[DFT (PBEsol)] HfN [P63/mmc]: ρ = 14.04 g/cm³, lattice constant a = 3.124 Å, lattice constant c = 5.386 Å, avg. NN distance at the Hf site (6 neighbors) = 2.251 Å; vs measured: HfN (Fm-3m): density = 14 g/cm³
[DFT (PBEsol)] HfTaNi6 [P-6m2]: ρ = 12.19 g/cm³, mean nearest-neighbour distance = 2.493 Å, lattice constant a = 5.131 Å, lattice constant c = 4.252 Å, avg. NN distance at the Ta site (12 neighbors) = 2.590 Å
[DFT (PBEsol)] half-Heusler LuPtSb [F-43m]: ρ = 12.16 g/cm³, mean nearest-neighbour distance = 2.794 Å, lattice constant a = 6.452 Å, avg. NN distance at the Lu site (4 neighbors) = 2.794 Å; vs measured: a = 6.468 Å (powder XRD)
[DFT (PBE)] monoclinic Cd4SSeTe2 [C2/m]: ρ = 6.721 g/cm³, mean nearest-neighbour distance = 2.856 Å, lattice constant a = 13.93 Å, unit cell dimension b = 4.115 Å, lattice constant c = 7.144 Å, angle between the a and c axes of the conventional cell = 99.94 deg
[DFT (r2SCAN)] cubic Br12CaCs4Pb3 [Im-3m]: ρ = 4.377 g/cm³, mean nearest-neighbour distance = 3.166 Å, lattice constant a = 11.78 Å, avg. NN distance at the Ca site (6 neighbors) = 2.880 Å
[DFT (PBE)] orthorhombic COZr2 [Imma]: ρ = 6.902 g/cm³, mean nearest-neighbour distance = 2.290 Å, lattice constant a = 6.572 Å, unit cell dimension b = 9.337 Å, lattice constant c = 6.601 Å
[PBE+D3(BJ)] rhombohedral AlP (aluminium phosphide) [R-3m]: ρ = 2.312 g/cm³, mean nearest-neighbour distance = 2.299 Å, lattice constant a = 3.838 Å, lattice constant c = 19.57 Å, avg. NN distance at the Al site (4 neighbors) = 2.428 Å; vs measured: AlP (zincblende, F-43m): density = 2.401 g/cm³
[DFT (PBEsol)] monoclinic Ge2Sb4Si [P2_1/m]: ρ = 4.911 g/cm³, mean nearest-neighbour distance = 2.673 Å, lattice constant a = 10.84 Å, unit cell dimension b = 4.079 Å, lattice constant c = 11.04 Å, angle between the a and c axes of the conventional cell = 113.8 deg
[DFT (PBE)] monoclinic Cl3P3Sb4 [Cm]: ρ = 3.840 g/cm³, mean nearest-neighbour distance = 2.465 Å, lattice constant a = 18.94 Å, unit cell dimension b = 3.751 Å, lattice constant c = 9.195 Å, angle between the a and c axes of the conventional cell = 114.7 deg
[DFT (r2SCAN)] monoclinic Br6CsGe2K [Pm]: ρ = 3.623 g/cm³, mean nearest-neighbour distance = 2.701 Å, lattice constant a = 6.199 Å, unit cell dimension b = 7.505 Å, lattice constant c = 8.195 Å, angle between the a and c axes of the conventional cell = 106.7 deg
[DFT (r2SCAN)] trigonal Mg3SSeTe [P3m1]: ρ = 3.167 g/cm³, mean nearest-neighbour distance = 2.562 Å, lattice constant a = 4.271 Å, lattice constant c = 20.68 Å, avg. NN distance at the Mg site (4 neighbors) = 2.611 Å
[DFT (PBEsol)] rhombohedral ordered Hg0.2Zn0.8S [R3m]: ρ = 5.074 g/cm³, mean nearest-neighbour distance = 2.337 Å, lattice constant a = 3.844 Å, lattice constant c = 47.75 Å, avg. NN distance at the Hg site (4 neighbors) = 2.501 Å